Computed values

Within DFT (r2SCAN), La2PdPtPAsO2 in Pmm2 is found to have a mass density of 8.116 g/cm³, an average nearest-neighbor distance of 2.406 Å, an average nearest-neighbor distance around Pd (CN = 4) of 2.447 Å and an average nearest-neighbor distance around Pt (CN = 4) of 2.447 Å.

trigonal BCMg₄ in P3m1, no. 156 was studied in DFT-PBEsol (remark: doubtful: the cell and its end members may not have kept one structure), where its energy of mixing ΔE_mix (reference states: Mg₂B and Mg₂C, both in space group P3̄m1) equals -158.9 meV per atom.

Within DFT (r2SCAN), the (100) face of tetragonal CuHfPd₂ in I4/mmm, no. 139 (d_slab = 5.9 Å) is found to have a WF of 4.29 eV.

Within r2SCAN+rVV10, a neutral Pt antisite on the Al site (site 3 of 3) in tetragonal Al₅Ni₃Pt₂ in P4/mmm, no. 123 (40 atoms per supercell) is found to have a DOS within ~0.4 eV of EF of 0.423 states/eV per atom.

Within hybrid DFT (HSE06), a neutral Sc-on-Rh antisite in ScRhCoIn in F-43m (32-atom cell) is found to have a DOS within ~0.4 eV of EF of 0.453 states/eV per atom, a spin polarization near the Fermi level of -8.24 %, a total spin moment per cell of 6.583 Bohr magnetons and a max. atomic spin moment ms of 1.673 Bohr magnetons.

The (001) face of tetragonal IrNi₂ in I4/mmm, no. 139 (d_slab = 15.4 Å) was studied in OFR2, where its surface energy per unit area equals 2.39 J m-2.

In the lab, bulk As2Zn (monoclinic, P21/c) shows a band gap of 1.05 eV (exciton optical spectroscopy). The (001) face of tetragonal As₂Zn in P4₃2₁2, no. 96 (d_slab = 14.5 Å) was studied in DFT-PBEsol, where its calculated min. direct gap equals 1.415 eV.

rhombohedral AgAu₂GaSc₄ in R3̄m, no. 166 was studied in DFT-PBEsol, where its ΔHf equals -0.66 eV per atom.

Within mBEEF, rhombohedral Ag₂AuInSc₄ in R3̄m, no. 166 is found to have a DOS within ~0.4 eV of EF of 0.701 states/eV per atom.

Within DFT-PBEsol, orthorhombic CdCu₂Se₂SiTe₂ in Fmm2, no. 42 is found to have an arithmetic mean of the Voigt and Reuss shear moduli of 23.63 GPa, a VRH Young's modulus of 62.85 GPa and a Hill-averaged Poisson ratio of 0.330.

Within DFT-PBEsol, Cd4ZnSSe4 in R3m is found to have a ΔHf of -0.59 eV per atom.

Ta3V3Si2 in R32 was studied in WC, where its DOS within ~0.4 eV of EF equals 1.149 states/eV per atom.

The (112̄0) face of rhombohedral In₅S₂SeTe₂ in R3̄m, no. 166 (d_slab = 4.1 Å) was studied in DFT (r2SCAN), where its WF equals 4.91 eV.

Within DFT-PBEsol, a neutral C interstitial defect in orthorhombic Co₃Mo₄ in Cmmm, no. 65 (supercell size: 28 atoms, chemical potential limit: Co-rich) is found to have a defect formation enthalpy ΔHf of 0.94 eV.

In the lab, LiO (P63/mmc) shows a volume of 8.47 Å³/atom (diffraction). Within hybrid DFT (HSE06), hexagonal LiO in P6̄m2, no. 187 is found to have a volume per atom of 8.2 Å3/atom.

Within r2SCAN+SOC, rhombohedral Hf₂Te₃ in R3̄, no. 148 is found to have a calculated band-gap energy of 0.00 eV.

Sn substituting for Al (15-fold site) in Ir2Al8Ge in C2/m (12.5% Sn) was studied in DFT (r2SCAN), where its lattice constant a equals 7.019 Å, its b-axis length equals 14.72 Å, its c-axis length equals 4.731 Å, its average nearest-neighbor distance at the 15-coordinate dopant site equals 3.076 Å and its relative change in volume per atom equals 4.824 %.

The (001) face of epsilon-FeSi in P2₁3, no. 198 (d_slab = 6.6 Å) was studied in hybrid DFT (HSE06) (remark: doubtful), where its WF equals 4.18 eV.

Within PET-OMat-S (machine-learned potential), the (010) face of monoclinic CdHgTe₄Zn₂ in Cm, no. 8 (d_slab = 8.8 Å) is found to have a surface energy per unit area of 0.14 J m-2.

An Ag-for-Rh substitution in cubic FeInRh₂ in Fm3̄m, no. 225 (1/16 substitution) was studied in DFT-PBEsol, where its DOS within ~0.4 eV of EF equals 0.963 states/eV per atom, its spin polarization near the Fermi level equals -69.50 %, its total spin moment per cell equals 32.42 Bohr magnetons and its max. atomic spin moment ms equals 3.253 Bohr magnetons.

The (100) face of tetragonal B₂LaNRh₂ in I4/mmm, no. 139 (d_slab = 7.7 Å) was studied in DFT (r2SCAN), where its WF equals 3.74 eV.

Within HSE03, a slab cut parallel to the (110) plane of Au₂MgMn (~9 Å thick, outermost Mg replaced by Cd) (remark: doubtful) is found to have a WF of 4.41 eV.

monoclinic IrRh₂VY₂ in C2/m, no. 12 was studied in optPBE-vdW, where its DOS within ~0.4 eV of EF equals 0.644 states/eV per atom and its energy of mixing ΔE_mix (reference states: Y₂VIr₃ and Y₂VRh₃, both in space group R3̄m) equals -5.355 meV per atom.

The (100) face of monoclinic AlGa₄In in C2/m, no. 12 (d_slab = 10.2 Å) was studied in hybrid DFT (HSE06), where its WF equals 4.13 eV.

Within DFT (LDA), a neutral vacant Mo site in cubic Mo₄YZr in F4̄3m, no. 216 (24-atom supercell, referenced to the pure elements) (remark: doubtful: it includes the strain energy of another functional's geometry) is found to have a defect formation enthalpy ΔHf of 3.35 eV.

Within HSE06+D3, orthorhombic AsClTe in Cmc2₁, no. 36 is found to have a calculated band-gap energy of 1.79 eV.

A neutral O interstitial defect in hexagonal NSi₃Ti₅ in P6₃/mcm, no. 193 (36 atoms per supercell) was studied in r2SCAN+D3(BJ)-ATM, where its DOS within ~0.4 eV of EF equals 0.463 states/eV per atom.

A neutral N interstitial defect in tetragonal CaLa₂Zn in P4/mmm, no. 123 (32 atoms per supercell) was studied in rev-vdW-DF2, where its DOS within ~0.4 eV of EF equals 1.090 states/eV per atom.

A neutral V vacancy in NbV2C2 in R-3m (35-atom cell, from the pure elements) was studied in DFT-PBEsol, where its defect formation enthalpy ΔHf equals 4.19 eV.

monoclinic IS₁₇Se₃₆ in C2, no. 5 was studied in rVV10 (remark: doubtful: the moment doesn't fit the electron count, so bands are partly filled on this k-mesh), where its max. atomic spin moment ms equals 0.117 Bohr magnetons.

Ge substituting for P (next to 3 Ga and 1 In) in InGa2P3 in P2 (1 in 12) was studied in DFT (r2SCAN), where its lattice constant a equals 5.584 Å, its b-axis length equals 5.611 Å, its c-axis length equals 8.962 Å, its average nearest-neighbor distance at the 4-coordinate dopant site equals 2.474 Å and its relative change in volume per atom equals 1.059 %.

A neutral vacant Cr site (14-fold site) in tetragonal Cr₅Mo₄ in I4/mmm, no. 139 (27 atoms per supercell) was studied in DFT (r2SCAN), where its average outward displacement of the defect's nearest neighbors equals 0.006 Å and its largest displacement of a host atom equals 0.089 Å.